Computed values

With r2SCAN, we obtain for CsRbLi2HfSe4 [P2, No. 3] a conduction-band effective mass of 1.07 mₑ.
With HISS+SOC, we obtain for Lu2SiO5 [I4_1/amd, No. 141] (fixed Sc2SiO5 cell) a computed direct band gap of 5.510 eV. In the lab, unstrained Lu2SiO5 (C2/c) shows an optical gap of 6.6 eV (8 K).